MgCoAl$_{4}$ (Pmma) was studied in r2SCAN meta-GGA, where its enthalpy of formation equals -0.23 eV/atom.
Zr$_{2}$HgZn$_{2}$ (P4/mbm) was studied in r2SCAN meta-GGA, where its volumetric mass density equals 9.11 g/cm3, its signed distance to the hull of all other phases (positive above) equals -1 meV per atom, its E$_{coh}$ equals 3.27 eV/atom and its D(E$_{F}$) equals 0.35 per eV per atom.
Within r2SCAN meta-GGA, HfSbTe (P4/nmm) is found to have an enthalpy of formation of -0.52 eV/atom.
Within r²SCAN+rVV10, InIrS$_{3}$ (I4$_{1}$/amd) (temperature: 300) is found to have a highest principal lattice thermal conductivity (LTC) at 300 K from an r2SCAN phonon BTE calculation of 9.09 W m⁻¹ K⁻¹, a mean κ$_{lat}$ at 300 K with no phonon–isotope scattering (r2SCAN phonon BTE) of 8.08 W m⁻¹ K⁻¹, a four-phonon scattering rate of heat-carrying phonons normalized to their total rate at 300 K (Boltzmann equation, r2SCAN functional) of 5.1 %, a cutoff MFP giving half of the total lattice thermal conductivity at 300 K by the BTE with the r2SCAN meta-GGA of 195.1 nm, a κ$_{lat}$ along the a axis at 300 K from the phonon Boltzmann equation in r2SCAN of 9.09 W m⁻¹ K⁻¹ and a b-axis lattice thermal conductivity at 300 K from the Boltzmann transport equation with r2SCAN of 9.09 W m⁻¹ K⁻¹.
In experiments on Sc2O3 (Ia-3), the thermal conductivity is 17 W/(m K) (polycrystal, 300 K). Sc$_{2}$O$_{3}$ (R$\bar{3}$c) (temperature: 300, grain: 20) was studied in r2SCAN meta-GGA, where its c-axis phonon thermal conductivity κ$_{ph}$ at T = 300 K (Boltzmann transport equation, r²SCAN meta-GGA) equals 15.72 W m⁻¹ K⁻¹.
A (211) slab of K$_{2}$WO$_{3}$(TeO$_{3}$) (P2$_{1}$3) was studied in r2SCAN meta-GGA (remark: perhaps lowered by a distortion), where its E$_{surf}$ equals 0.47 J/m^2.
Within HSE06, with r²SCAN's spin-orbit correction, wurtzite ZnTe (P6$_{3}$mc) (wavelength: 355, thickness: 2000, diameter: 50, bias: 3, gap: HSE06, bands: semilocal) is found to have a computed band gap energy E$_{g}$ of the photodiode material of 2.18 eV.
Within phonons alone in PBEsol, with the spins held in order, at 300 K, Mn$_{3}$FeBi$_{4}$ (P$\bar{3}$m1) (remark: relaxed again to a volume 11% smaller than its try's) is found to have a phonon contribution to the electrical resistivity at 300 K of 23.05 μΩ-cm and an electronic mean free path ℓ (300 K, phonon scattering only) of 8.0 nm.